Computed values

Q: What does DFT (PBE) give for hexagonal InAlO<sub>3</sub> in P6<sub>3</sub>/mmc, #194?
A: The V/N is 11.2 Å³ per atom.

Q: What does rigid-ion Morse (force field) give for trigonal MgZn<sub>2</sub>O<sub>3</sub> in P3m1, #156 (biaxially strained by +0.75% in the (0001) plane)?
A: The V/N is 11.8 Å³ per atom.

Task: estimate the PET-OMAD-S (machine-learned potential) result for monoclinic ordered Hg<sub>0.5</sub>Zn<sub>0.5</sub>S<sub>0.25</sub>Te<sub>0.75</sub> in Pm, #6.
Answer: V/N 28.8 Å³ per atom

Q: What does DFT (PBE) give for Si2CGe in P3m1?
A: The V/N is 15.5 Å³ per atom.

Task: estimate the GFN1-xTB (tight binding) result for monoclinic ordered NbWS<sub>3.5</sub>Se<sub>0.5</sub> in Pm, #6 (uniaxial [100] strain of -2.4%) (remark: doubtful: this method may have relaxed the cell to another structure than the given one).
Answer: V/N 16.5 Å³ per atom

Q: What does r2SCAN+rVV10 give for 1T-titanium diselenide?
A: The V/N is 22.1 Å³ per atom.
Experiment gives it a volume of 21.80 Å³/atom (diffraction).

Task: estimate the DFT (PBE) result for trigonal Sn<sub>3</sub>Pb<sub>3</sub>Si<sub>2</sub> in P3m1, #156.
Answer: V/N 34.6 Å³ per atom

Q: What does DFT (LDA) give for wurtzite SiGe in P63mc (+1.2% uniaxial strain along [11-20])?
A: The V/N is 20.7 Å³ per atom.

Task: estimate the r2SCAN+rVV10 result for orthorhombic TiMoCoAl in Pmmm, #47 (biaxially strained by -1.5% in the (010) plane).
Answer: V/N 13.5 Å³ per atom

Task: estimate the DFT (LDA) result for FeNiS4 in P2/m (-1% uniaxial strain along [100]).
Answer: V/N 13.4 Å³ per atom

Q: What does rSCAN give for cubic Rh<sub>2</sub>Bi in Fm-3m, #225?
A: The V/N is 19.7 Å³ per atom.

Q: What does DFT (PBEsol) give for monoclinic Cr<sub>3</sub>WMo<sub>2</sub>N<sub>6</sub> in Cm, #8 (uniaxial [010] strain of -3%)?
A: The V/N is 8.8 Å³ per atom.